crystal, symmetry, case, theory, volume [Å³/atom], observed
Ge6SSe3Te2, Cm, -, DFT (PBEsol), 23.0, -
Nb4CN3, P-3m1, -1.6% equibiaxial strain in (11-20), DFT (PBEsol), 10.3, -
Hf2Ti2C3N, R3m, under uniaxial strain of +1.6% in the [1-100] direction, DFT (PBE), 11.4, -
SbPt7, Fm-3m, -, DFT (PBEsol), 15.6, -
hafnium tungsten vanadium silicide HfW2VSi4, Pm, -, r2SCAN meta-GGA, 14.6, -
hafnium zirconium oxide HfZrO4, Pmmn, -, SevenNet-l3i5+D3(BJ) (machine-learned potential), 11.3, -
PbCuPF, P4/mmm, -, r2SCAN meta-GGA, 18.8, -
palladium nickel silicide PdNi3Si2, P-3m1, at 6 GPa, DFT (PBEsol), 11.2, -
cubic GaN, -, -, PET-OMat-S (machine-learned potential), 11.8, GaN (P63mc): volume = 11.52 Å³/atom (diffraction)
AlCu, P-1, -, PET-MAD-S 1.6 (machine-learned potential), 13.7, AlCu (C2/m): volume = 14.03 Å³/atom (diffraction)
intermetallic WMo3Ag2Pt2, Pmm2, -, PET-OMat-S (machine-learned potential), 15.8, -
tantalum tungsten vanadium carbide Ta3WVC5, Imm2, -1% equibiaxial strain in (001), DFT (PBEsol), 10.3, -